Calculated properties

## In3Ga2As4P (R3m)
r²SCAN results
ΔE_f: -0.4 eV atom⁻¹

## LaRhAs (I41md), -2.25% biaxial strain in the (001) plane
PET-OMat-S (machine-learned potential) results
volume: 22 Å3/atom
measured: unstrained LaRhAs (I41md): volume 21.84 Å³/atom (diffraction)

## MgB2C2 (Pnnm), at 15 GPa
LDA results
theoretical lowest direct bandgap: 1.877 eV

## ZrTa2Nb3 (No. 123)
SevenNet-0 (machine-learned potential) results
volume: 19 Å3/atom

## AlSiTe (No. 166)
rVV10 results
remark: doubtful
c-axis phonon thermal conductivity κ_ph at T = 300 K: 2.431 W m⁻¹ K⁻¹

## Hf2CrN (No. 71)
r²SCAN results
remark: doubtful: the run may have ended in a false, metastable or unconverged electronic or spin state
volume: 15 Å3/atom

## SiGe (Fmmm)
r²SCAN results
volume: 23 Å3/atom

## BaSrAgGe (No. 160)
GGA-PBEsol results
theoretical bandgap energy: 0.0 eV

## In2AlGaTe2Se2 (No. 1)
r²SCAN results
harmonic mean of the directional hole effective masses: 0.540 m₀
mixing energy relative to In2AlGaSe4 and In2AlGaTe4 in the Cm structure: 5.351 meV/atom

## Ir5Pt (No. 123)
LDA (VWN) results
DOS within ~0.2 eV of E_F: 1.026 states/eV per atom

## TlIO3 (R3m)
HSE results
volume: 19 Å3/atom

## In2GaAlO6 (No. 187)
HSE results
theoretical bandgap energy: 3.5 eV